First-principles data

## low-temperature monoclinic BiPO4
hybrid DFT (HSE06) results
bulk modulus K at the HSE06 level: 94 GPa
shear modulus (HSE06): 45 GPa
modulus of elasticity (HSE06): 116 GPa
expt.: bulk modulus 117 GPa (high-pressure powder X-ray diffraction)

## KAg3S2 (P-3m1)
hybrid DFT (HSE06) results
bulk modulus K at the HSE06 level: 10 GPa
shear modulus (HSE06): 4 GPa
modulus of elasticity (HSE06): 11 GPa